Calculated properties

At the vdW-DF-C09 level, orthorhombic CoCu3 [Cmmm] shows a net moment of 0.36 μB/atom. According to SevenNet-l3i5 (machine-learned potential), a freestanding sheet of VFeBr6 (-1.6% equibiaxial in-plane strain) (remark: not the ground state) has an energy relative to the unstrained cell of 2.186 meV/atom and a mean in-plane stress, positive in tension of -0.497 N/m. At the GFN1-xTB (tight binding) level, monoclinic GeSi2 [Cm] ([100] axis strained uniaxially by -1%) shows an energy relative to the unstrained cell of 0.705 meV/atom and a uniaxial stress, positive in tension of -1.016 GPa. In the lab, Ni (Fm-3m) shows a volume of 10.94 Å³/atom (diffraction). According to DFT-PBEsol, hcp nickel [P63/mmc] (relaxed from hcp) has a volume of 10.4 Å³/atom. According to DFT-PBEsol, trigonal Li2AgHF2 [P-3m1] (-2.25% biaxial strain parallel to (0001), zero out-of-plane strain) has a mean distance to the nearest neighbour of 2.054 Å, a shortest distance from H to its first shell of neighbours of 2.017 Å and a longest distance from H to its first shell of neighbours of 2.017 Å. According to PET-MAD-S 1.6 (machine-learned potential), monoclinic TiNb2TaC4 [P2/m] has a shear modulus (Hill average) of 165.0 GPa, a Young's modulus (Hill average) of 401.7 GPa, a Poisson's ratio (Hill average) of 0.217, a longitudinal speed of sound in a polycrystal of 7.218 km/s, a transverse speed of sound in a polycrystal of 4.338 km/s and an elastic Debye temperature of 643.2 K. At the HSE06@PBE level, monoclinic MgGeO2 [Cm] shows a calculated smallest direct gap of 2.799 eV. At the DFT-PBEsol level, orthorhombic PbGeSSe [Pmc21] ((010) plane strained biaxially by -1%) shows a longest distance from Pb to its first shell of neighbours of 3.549 Å and a strain normal to the (010) plane of 1.134 %. According to DFT-PBE, Cd7ZnS4Te4 [R3m] (+1% uniaxial strain along [0001]) has an energy relative to the unstrained cell of 0.575 meV/atom and a uniaxial stress, positive in tension of 0.615 GPa. According to PET-OMat-S (machine-learned potential), rhombohedral Mn3TeO6 (trimanganese tellurate) [R-3] ((11-20) plane strained biaxially by -0.75%) (remark: not the ground state) has an energy relative to the unstrained cell of 0.874 meV/atom and a mean in-plane stress, positive in tension of -1.443 GPa. According to PBE+D3, monoclinic Cs2BiSbO4 [C2] (C2 atomic arrangement with 33% mixed pairs) has a volume of 25.3 Å³/atom. According to DFT-PBE, orthorhombic CrNbO4 (chromium orthoniobate) [Cmmm] (ferromagnetic (001) planes stacked antiferromagnetically) has a density of 5.254 g/cm³ and a mean distance to the nearest neighbour of 1.992 Å.